crystal & space group & system & method & remark & atomic volume [Å^3/atom] & measured \\
\hline
barium titanate & No. 20 & [001] axis strained uniaxially by +0.5% & rigid-ion Morse (force field) & doubtful & 13.3 & unstrained BaTiO3 (R3m): volume = 12.84 Å³/atom (diffraction) \\
NbMoN₂ & No. 187 & at 20 gigapascals & MACE-MPA-0 (machine-learned potential) & - & 10.0 & - \\
sodium gallate & No. 166 & - & PBEsol & - & 10.3 & NaGaO2 (Pna21): volume = 13.12 Å³/atom (diffraction) \\
SbBN2 & R3m & - & PBE & - & 11.0 & - \\
Y₃InAlN₅ & No. 8 & - & r2SCAN & - & 13.4 & - \\
MgZnSiO₄ & No. 74 & (001) biaxial strain, ε = -1.6% & PBEsol & - & 9.7 & - \\
LiCuB₂C₂ & No. 164 & - & PBEsol & - & 7.8 & - \\
magnesium oxide & - & at 3 gigapascals & PET-OMAD-S (machine-learned potential) & - & 9.2 & MgO (Fm-3m) at ambient pressure: volume = 9.44 Å³/atom (diffraction) \\